First-principles data

| crystal | symmetry | case | theory | wave-like tunneling fraction of κ_L at room temperature from the Boltzmann transport equation with a machine learning potential [%] | 4-phonon scattering normalised by total scattering for heat-transporting modes at room temperature (phonon Boltzmann equation, MLFF) [%] | phonon MFP at 50% of cumulative κ_L at room temperature from the Boltzmann transport equation with an MLIP [nm] | κ_L along a at room temperature (MLIP, BTE) [W m⁻¹ K⁻¹] | MLIP-based phonon thermal conductivity in the b direction at room temperature from Boltzmann transport theory [W m⁻¹ K⁻¹] | κ_ph ∥ c (300 K, BTE, ML potential) [W m⁻¹ K⁻¹] | measured |
|---|---|---|---|---|---|---|---|---|---|---|
| Cd4ZnTe5 | I-4 | temperature: 300, grain: 20 | Boltzmann equation in PET-MAD, on a structure that the potential relaxed and DFT didn't | 2.71 | 22.3 | 200.3 | 4.64 | 4.64 | 4.27 | - |
| MgO | Fm-3m | temperature: 300 | Boltzmann equation in PET-MAD, on a structure that the potential relaxed and DFT didn't | 0.00 | 10.0 | 34.3 | 53.96 | 53.96 | 53.96 | thermal conductivity 36 W/(m K) (filler material), thermal conductivity 40 W/(m K) (298 K) |
| AlSiTe3 | P-31m | temperature: 300 | Boltzmann equation in PET-OMAD, on a structure that the potential relaxed and DFT didn't | 3.93 | 7.8 | 38.4 | 5.30 | 5.30 | 0.62 | - |
| zinc blende magnesium sulfide | - | temperature: 300 | Boltzmann equation in PET-MAD, on a structure that the potential relaxed and DFT didn't | 1.00 | 12.0 | 69.9 | 47.39 | 47.39 | 47.39 | - |
| orthorhombic La4Ga6O15 (lanthanum gallium oxide) | Ima2 | temperature: 300 | Boltzmann equation in PET-MAD, on a structure that the potential relaxed and DFT didn't | 52.31 | 17.7 | 7.7 | 1.15 | 1.42 | 0.99 | - |
| scheelite-type strontium molybdate | I4_1/a | temperature: 300 | Boltzmann equation in PET-MAD, on a structure that the potential relaxed and DFT didn't | 7.34 | 9.4 | 15.2 | 4.07 | 4.07 | 3.17 | thermal conductivity 4.2 W/(m K) (in the basal plane, 300 K), thermal conductivity 4.2 W/(m K) (tetragonal, single crystal, along c, 300 K) |
| AcN | P63mc | temperature: 300 | Boltzmann equation in PET-OMat, on a structure that the potential relaxed and DFT didn't | 0.23 | 8.2 | 69.3 | 24.93 | 24.93 | 31.69 | - |
| NdVO4 | I41/amd | temperature: 300 | Boltzmann equation in PET-OMat, on a structure that the potential relaxed and DFT didn't | 4.00 | 9.0 | 37.9 | 5.84 | 5.84 | 9.67 | - |
| Mg2SnSiN4 | I-42m | temperature: 300 | Boltzmann equation in PET-MAD, on a structure that the potential relaxed and DFT didn't | 0.41 | 1.8 | 243.2 | 53.59 | 53.59 | 42.29 | - |
| weberite-type calcium pyroantimonate | - | temperature: 300 | Boltzmann equation in PET-MAD, on a structure that the potential relaxed and DFT didn't | 12.68 | 13.5 | 41.3 | 5.13 | 4.89 | 4.44 | - |
| BaCa3SiN4 | I41/a | temperature: 300 | Boltzmann equation in PET-MAD, on a structure that the potential relaxed and DFT didn't | 44.11 | 4.7 | 18.5 | 1.18 | 1.18 | 1.37 | - |
| orthorhombic In5As3S3 | Pmm2 | temperature: 300 | Boltzmann equation in PET-MAD, on a structure that the potential relaxed and DFT didn't | 1.22 | 22.8 | 100.2 | 9.15 | 2.11 | 5.47 | - |
| monoclinic neodymium disilicate | C2/m | temperature: 300 | Boltzmann equation in PET-OMat, on a structure that the potential relaxed and DFT didn't | 5.23 | 15.3 | 16.2 | 6.92 | 3.45 | 4.23 | Nd2Si2O7 (P41): thermal conductivity 1.2 W/(m K) (polycrystal, 295 K, steady-state thermoreflectance) |
| HfTaWN5 | Cmc21 | temperature: 300 | Boltzmann equation in PET-MAD, on a structure that the potential relaxed and DFT didn't | 9.26 | 17.6 | 13.0 | 7.45 | 2.73 | 3.30 | - |
| rhombohedral magnesium hafnate | R-3 | temperature: 300 | Boltzmann equation in PET-MAD, on a structure that the potential relaxed and DFT didn't | 4.37 | 4.2 | 59.3 | 8.43 | 8.43 | 8.68 | - |
| Li3Mg2SbO6 | C2/m | temperature: 300 | Boltzmann equation in PET-MAD, on a structure that the potential relaxed and DFT didn't | 13.93 | 15.4 | 18.4 | 5.61 | 5.65 | 4.00 | - |
| monoclinic lutetium tantalate | P2/c | temperature: 300 | Boltzmann equation in PET-MAD, on a structure that the potential relaxed and DFT didn't | 5.97 | 3.3 | 16.4 | 6.34 | 3.43 | 6.43 | - |
| orthorhombic magnesium silicon nitride | Pna2_1 | temperature: 300 | Boltzmann equation in PET-MAD, on a structure that the potential relaxed and DFT didn't | 0.66 | 2.2 | 180.5 | 47.61 | 51.24 | 51.47 | - |
| CuAl3As2Se2 | P-4m2 | temperature: 300, grain: 20 | Boltzmann equation in PET-MAD, on a structure that the potential relaxed and DFT didn't | 0.96 | 14.6 | 88.9 | 12.14 | 12.14 | 6.19 | - |
| AgGaSe2 | I-42d | temperature: 300 | Boltzmann equation in PET-MAD, on a structure that the potential relaxed and DFT didn't | 13.12 | 28.9 | 10.5 | 0.97 | 0.97 | 0.79 | thermal conductivity 1.1 W/(m K) (single crystal, in the basal plane), thermal conductivity 1 W/(m K) (single crystal, along c) |
| CuTaO3 | C2/m | temperature: 300 | Boltzmann equation in PET-MAD, on a structure that the potential relaxed and DFT didn't | 11.00 | 13.0 | 33.0 | 2.81 | 2.46 | 3.20 | - |
| orthorhombic CZTSe | Pmn2_1 | temperature: 300 | Boltzmann equation in PET-MAD, on a structure that the potential relaxed and DFT didn't | 3.00 | 13.0 | 117.1 | 4.71 | 4.34 | 4.84 | Cu2ZnSnSe4 (I-4): thermal conductivity 3.2 W/(m K), thermal conductivity 3.75 W/(m K) (at slightly above 300 K, on a pressed powder) |
| orthorhombic yttrium scandate | Pnma | temperature: 300 | Boltzmann equation in PET-MAD, on a structure that the potential relaxed and DFT didn't | 12.24 | 6.4 | 23.5 | 3.76 | 4.73 | 5.18 | YScO3 (cubic sesquioxide, Ia-3): thermal conductivity 4.1 W/(m K) (single crystal, undoped) |
| defect chalcopyrite ZnGa2Te4 | I-4 | temperature: 300, grain: 20 | Boltzmann equation in PET-MAD, on a structure that the potential relaxed and DFT didn't | 0.68 | 7.5 | 100.2 | 5.79 | 5.79 | 6.80 | - |